compound; space group; system; expt.; functional; remark; result
S₅SeTa₂W; Cm, monoclinic; substitutional N impurity at the S site (site 3 of 3), substitution level 1/20; -; r2SCAN+D3(BJ); -; "length of lattice vector a 5.690 Å; b-axis length 9.842 Å; cell length c 6.472 Å; mean dopant–neighbour distance over the 3 closest atoms 2.017 Å; ΔV/V (per-atom volumes) 0.157 %"
YZr4N4; I4/m; -; -; WC; -; computed E_g 0.00 eV
Ta2Nb2AsP7; P1; -; -; r²SCAN; -; θ_D^el 519.7 K
Cr₅Se₂Te₆; C2/m, monoclinic; neutral Te antisite on the Cr site (next to 2 Se and 4 Te), supercell size: 26 atoms; -; HISS; -; "total magnetic moment per cell 26.17 Bohr magnetons; maximum atom-resolved spin moment 3.499 Bohr magnetons"
alpha-zirconium nitride chloride; -; atomically thin sheet, 3L; -; r2SCAN+D3(BJ); -; IP 6.76 eV
LiCrSe2; -; (11-20) film, about 7 Å thick ({110} on the underlying cubic axes); -; GGA-PBEsol; -; computed E_g 0.00 eV
Ag₂BaGaGe (100); P4/nmm, tetragonal; 4.5-Å-thick slab; -; HSEsol; doubtful; average DOS within approximately ±0.2 eV of the Fermi level 0.293 states/eV per atom
As₂MgSn₂; R-3m, rhombohedral; -; -; SG4; doubtful: it includes the strain energy of another functional's geometry; ΔH_f -0.25 eV per atom
B20 iron monosilicide; -; substitutional Cu impurity at the Si site, substitution level 1/16; -; r²SCAN; doubtful: the moment doesn't fit the electron count, so bands are partly filled on this k-mesh; "total magnetic moment per cell 20.55 Bohr magnetons; maximum atom-resolved spin moment 2.187 Bohr magnetons"
Hf₂N₂Se; Immm, orthorhombic; substitutional P impurity at the Se site, substitution level 1/5; -; HISS; -; "computed energy gap between occupied and unoccupied states 1.673 eV; total magnetic moment per cell 1 Bohr magnetons; maximum atom-resolved spin moment 0.586 Bohr magnetons"
Hf₂OsTi; P4/mmm, tetragonal; -; -; r²SCAN; -; computed E_g 0.00 eV
C₃Nb₂Ti₂ (001); C2/m, monoclinic; 10.5-Å-thick slab; -; HSE; -; average DOS within approximately ±0.2 eV of the Fermi level 0.450 states/eV per atom
Cd2ZnSeTe2; I-4m2; (100) surface, 8.8 Å film; -; PET-MAD-S 1.6 (machine-learned potential); -; specific surface energy 0.32 J/m^2
tantalum diselenide; Cmce, orthorhombic; atomically thin sheet, 3L; TaSe2 (P63/mmc): work function 5.5 eV (film, 4 layers, in-situ ultraviolet photoemission); TM; -; workfunction 5.48 eV
PdPt₂Sc₃Sn₃; P-62m, hexagonal; -; -; TM; doubtful: it includes the strain energy of another functional's geometry; energy of mixing ΔE_mix (reference states: ScPtSn and ScPdSn, both in space group P-62m) -7.213 meV per atom
ClHLi₂ (11-20); R-3m, rhombohedral; 8.3-Å-thick slab; -; HSE06@PBE; -; computed E_g 4.58 eV